First-principles data

| compound | space group | case | theory | remark | result | experimental value |
|---|---|---|---|---|---|---|
| B2 TiRu | Pm-3m, cubic | - | LDA | - | mean atomic volume 13.8 Å3/atom | volume 14.42 Å³/atom (diffraction) |
| Ta8SeS3 | I4mm, tetragonal | at 12 GPa | rev-vdW-DF2 | doubtful | n(193 nm) 1.972 | - |
| YPtP | P-6m2, hexagonal | - | r²SCAN | - | C13 79.69 GPa; C33 167.4 GPa; C44 56.81 GPa; Voigt-Reuss-Hill Poisson ratio ν_VRH 0.320; isotropic aggregate V_P 4.834 km s⁻¹; aggregate shear-wave velocity V_S 2.486 km s⁻¹ | - |
| KSbBr4 | C2/m, monoclinic | - | r²SCAN | - | hole effective mass m_h* harmonically averaged over directions 0.947 m0 | - |
| Ga2AlBP3Sb | P3m1, trigonal | +0.75% biaxial strain in the (0001) plane | HSE06 | - | calculated bandgap 0.00 eV | - |
| TiVIr6 | P-6m2, hexagonal | - | SevenNet-0 (machine-learned potential) | - | mean atomic volume 14.4 Å3/atom | - |
| Cd6STe5 | P3m1, trigonal | - | r²SCAN | - | calculated smallest direct gap 0.804 eV | - |
| TiTa2Mo5 | I4/mmm, tetragonal | - | r²SCAN | - | electronic density of states near the Fermi level (within about 0.2 eV) 0.767 states/eV per atom | - |